Computed values

crystal  symmetry  case  experiment  theory  remark  result
CuIrTe2  Pnnm  -  -  r2SCAN+rVV10  -  magnetic moment 0.00 μB per atom
IrAl2  Fm-3m  (110) surface  -  r²SCAN  -  surface energy 1.58 J/m²
aluminum molybdenum oxide (AlMoO<sub>3</sub>)  R-3, no. 148  -  -  r2SCAN+U  -  density 5.59 g/cm³; energy above competing phases 20 meV/atom
Sn<sub>5</sub>GeO<sub>12</sub>  Pmmm, no. 47  -  -  r2SCAN+rVV10  -  shear modulus 100 GPa; Young's modulus 259 GPa
Bi<sub>6</sub>Zn<sub>2</sub>Te<sub>4</sub>Se<sub>2</sub>S<sub>5</sub>  P3m1, no. 156  -  -  r2SCAN+rVV10  -  formation energy -0.42 eV per atom
barium copper arsenide (BaCuAs)  P2<sub>1</sub>3, no. 198  -  -  revTPSS  -  formation energy -0.69 eV per atom
zinc aluminum selenide (Zn<sub>2</sub>Al<sub>2</sub>Se<sub>5</sub>)  P2<sub>1</sub>, no. 4  -  -  r²SCAN  -  density 4.43 g/cm³; energy above competing phases 52 meV/atom; cohesive energy 3.44 eV/atom
(010) ordered Ta<sub>0.5</sub>Nb<sub>0.5</sub> surface  Cmmm, no. 65  -  -  r²SCAN  -  work function 4.70 eV
CuVO3  R3c  -  -  r2SCAN+U  -  formation energy -1.73 eV per atom
LiB<sub>6</sub>N<sub>4</sub>  P-3, no. 147  -  -  r²SCAN  the magnetic order is undecided  magnetic moment 0.01 μB per atom
Lu<sub>6</sub>Mg<sub>5</sub>Ge<sub>5</sub>O<sub>24</sub>  I-42d, no. 122  -  -  HSE  -  calculated least direct gap 5.06 eV
LuAsO<sub>3</sub>  Pnma, no. 62  -  -  HSE  -  volume 13.3 Å³ per atom
cubic spinel zinc gallate  -  start: HSE06  -  G0W0 from HSE06  -  least direct gap by G0W0 from HSE06 5.67 eV; excess of the least direct gap over the band gap by G0W0 from HSE06 0.21 eV
NbSbO4  Pnna  -  NbSbO4 (Pna21): volume = 13.47 Å³/atom (diffraction)  r²SCAN  -  volume 13.8 Å³ per atom
strontium manganese iron oxide (Sr<sub>6</sub>Mn<sub>2</sub>Fe<sub>2</sub>O<sub>13</sub>)  Cmmm, no. 65  -  -  r²SCAN  -  shear modulus 79 GPa; Young's modulus 199 GPa
Zr3RuOs2B3  Pmma  -  -  r²SCAN  -  shear modulus 156 GPa; Young's modulus 386 GPa
calcium scandium rhodium oxide (Ca<sub>2</sub>ScRhO<sub>6</sub>)  P2<sub>1</sub>/c, no. 14  -  -  r²SCAN  -  density 4.57 g/cm³; energy above competing phases 9 meV/atom; cohesive energy 5.65 eV/atom; states at Fermi level 0.35 per eV per atom
LaAlN2  P212121  -  -  r²SCAN  -  density 5.77 g/cm³; cohesive energy 5.71 eV/atom
Ta37As5Se12  P4mm  -  -  r2SCAN+rVV10  -  density 13.56 g/cm³; cohesive energy 7.05 eV/atom; states at Fermi level 0.433 per eV per atom
Zn2NiFe3O8  C2/m  -  -  r2SCAN+U  -  formation energy -1.57 eV per atom
La-Y-Ir compound La<sub>3</sub>YIr<sub>2</sub>  R-3m, no. 166  (0001) slab  -  r²SCAN  -  surface energy 0.32 J/m²
hafnium germanide (HfGe)  P6<sub>3</sub>/mmc, no. 194  Ga at infinite dilution  -  r²SCAN  -  heat of solution of Ga 0.82 eV; heat of solution of Ga at saturation 1.11 eV; change of volume by one atom of Ga 0.6 Å³; excess of the heat at saturation over that from the element 0.29 eV
Be2TeSe  Pmc21  -  -  r2SCAN+rVV10  -  bulk modulus 69 GPa
iridium silicide (Ir<sub>7</sub>Si<sub>4</sub>)  R-3m, no. 166  -  -  r²SCAN  -  shear modulus 90 GPa; Young's modulus 244 GPa
indium tin iodide (InSn<sub>2</sub>I<sub>5</sub>)  Cmcm, no. 63  (001) slab  -  r²SCAN  -  surface energy 0.06 J/m²
cadmium beryllium sulfide (CdBeS<sub>2</sub>)  Pna2<sub>1</sub>, no. 33  -  -  r2SCAN+rVV10  -  density 4.08 g/cm³; energy above competing phases 25 meV/atom; cohesive energy 3.83 eV/atom
molybdenum ruthenium boride (Mo<sub>2</sub>RuB<sub>2</sub>)  P4/mbm, no. 127  (310) slab  -  r²SCAN  -  surface energy 3.02 J/m²
Ti-Pt-Sn compound TiPt<sub>6</sub>Sn  P4/mmm, no. 123  -  -  r²SCAN  -  formation energy -0.67 eV per atom
NaSi<sub>3</sub>BO<sub>8</sub>  P2<sub>1</sub>, no. 4  -  -  r2SCAN+rVV10  -  formation energy -2.87 eV per atom
copper manganese titanium oxide (CuMnTiO<sub>4</sub>)  Imma, no. 74  -  -  r2SCAN+U  -  magnetic moment 0.00 μB per atom
FK2RbSe  Pna2_1, no. 33  -  -  r²SCAN  -  magnetic moment 0.00 μB per atom
AlKN3Pa  Cmcm, no. 63  -  -  r²SCAN  -  density 5.31 g/cm³; energy above competing phases 193 meV/atom; cohesive energy 5.49 eV/atom